Computed values

HSEsol gives CaIn3 [Pm-3m] a Poisson's ratio (Hill) of 0.261, a longitudinal wave speed cL in a polycrystal of 3.484 km/s, a vt (polycrystal) of 1.981 km/s and a θD^el of 224.6 K.
GGA-PBEsol gives Ni2CuAg5 [#10] a Poisson's ratio (Hill) of 0.351, a longitudinal wave speed cL in a polycrystal of 4.469 km/s, a vt (polycrystal) of 2.139 km/s and a θD^el of 293.8 K.
GGA-PBEsol predicts that Mo2PtNi [#47] has a Poisson's ratio (Hill) of 0.317, a longitudinal wave speed cL in a polycrystal of 5.732 km/s, a vt (polycrystal) of 2.970 km/s and a θD^el of 411.7 K.
GGA-PBEsol gives NaCl-type rubidium iodide a Poisson's ratio (Hill) of 0.294, a longitudinal wave speed cL in a polycrystal of 2.236 km/s, a vt (polycrystal) of 1.208 km/s and a θD^el of 110.0 K. In experiments on RbI (Fm-3m), the Poisson's ratio is 0.309 (298.15 K), the longitudinal speed of sound is 2.24 km/s (298 K), the transverse speed of sound is 1.198 km/s (298 K) and the Debye temperature is 115 K (calorimetric, fit at T near theta/2).
GGA-PBEsol gives V6WSn [Pm-3] a Poisson's ratio (Hill) of 0.312, a longitudinal wave speed cL in a polycrystal of 5.919 km/s, a vt (polycrystal) of 3.093 km/s and a θD^el of 425.1 K.
rigid-ion Morse (force field) predicts that tricalcium silicate [#215] has a Poisson's ratio (Hill) of 0.345, a longitudinal wave speed cL in a polycrystal of 6.978 km/s, a vt (polycrystal) of 3.397 km/s and a θD^el of 471.9 K.
GGA-PBEsol predicts that RaSnO3 [#221] has a Poisson's ratio (Hill) of 0.234, a longitudinal wave speed cL in a polycrystal of 5.491 km/s, a vt (polycrystal) of 3.237 km/s and a θD^el of 438.0 K.
GGA-PBEsol predicts that Ca3PCl3 [#221] has a Poisson's ratio (Hill) of 0.230, a longitudinal wave speed cL in a polycrystal of 5.852 km/s, a vt (polycrystal) of 3.466 km/s and a θD^el of 388.6 K.